OH2I2 [C2/m, #12], spin-restricted by r2SCAN+D4 → cell volume per atom 24.9 Å^3/atom
ilmenite-type CoMnO3 by PBE+U → cell volume per atom 10.1 Å^3/atom
TlNiCl3 [P6_3/mmc, #194] by r2SCAN+U → cell volume per atom 24.2 Å^3/atom
Rb2Ca9Se9 [I4/mmm, #139] by DFT (r2SCAN) → cell volume per atom 31.1 Å^3/atom
Lu2Ni3B6 [Cmmm, #65] by DFT (r2SCAN) → cell volume per atom 10.1 Å^3/atom [lab value: volume 10.29 Å³/atom (diffraction)]
Tl3Zn2F7 [Cmmm, #65] by DFT (r2SCAN) → cell volume per atom 15.7 Å^3/atom
Sr2CoSi2O7 [P-421m] by r2SCAN+U → cell volume per atom 13.9 Å^3/atom
wurtzite magnesium sulfide by hybrid DFT (HSE06) → cell volume per atom 22.7 Å^3/atom [lab value: MgS (Fm-3m): volume 17.61 Å³/atom (diffraction)]
KLaSe2 [P4/mmm, #123], spin-restricted by DFT (r2SCAN) → cell volume per atom 28.5 Å^3/atom
YCuCdTe3 [R3m, #160] by r2SCAN+rVV10 → cell volume per atom 30.0 Å^3/atom
LiTaOF4 [C2, #5] by r2SCAN+rVV10 → cell volume per atom 12.8 Å^3/atom
Fe2VO4 (vanadium ferrite) [Cm, #8] by r2SCAN+U → cell volume per atom 10.8 Å^3/atom
Ta2N (ditantalum nitride) [P-3m1, #164] by DFT (r2SCAN) → cell volume per atom 13.3 Å^3/atom
La2Ti2O7 (lanthanum dititanate) [Cmc2_1, #36] by DFT (r2SCAN) → cell volume per atom 12.7 Å^3/atom [lab value: La2Ti2O7 (P21): volume 12.65 Å³/atom (diffraction)]
Nb2In2Pb13S3 [P-6m2, #187] by DFT (r2SCAN) → cell volume per atom 27.1 Å^3/atom
Ti6Si2B [P-62m, #189] by DFT (r2SCAN) → cell volume per atom 14.6 Å^3/atom [lab value: volume 14.86 Å³/atom (diffraction)]
ZrSiAs [P4/nmm, #129] by DFT (PBE) → cell volume per atom 18.2 Å^3/atom
CsAg3Te2 [C2/m, #12] by r2SCAN+rVV10 → cell volume per atom 29.4 Å^3/atom
CaLaAl2 [Fm-3m, #225] by DFT (r2SCAN) → cell volume per atom 26.7 Å^3/atom
TiCl3 [C2/m] by r2SCAN+rVV10 → cell volume per atom 23.2 Å^3/atom [lab value: volume 23.39 Å³/atom (diffraction)]
SrZnO2 (strontium zinc oxide) [Pnma, #62] by DFT (r2SCAN) → cell volume per atom 13.8 Å^3/atom [lab value: volume 13.90 Å³/atom (diffraction)]
LuCoH4 [Cmcm, #63] by DFT (r2SCAN) → cell volume per atom 8.1 Å^3/atom
hexagonal sodium bismuthide [P6_3/mmc, #194] by hybrid DFT (HSE06) → cell volume per atom 30.8 Å^3/atom
(S2Cl3)2(SO4) [C2] by r2SCAN+D4 → cell volume per atom 22.1 Å^3/atom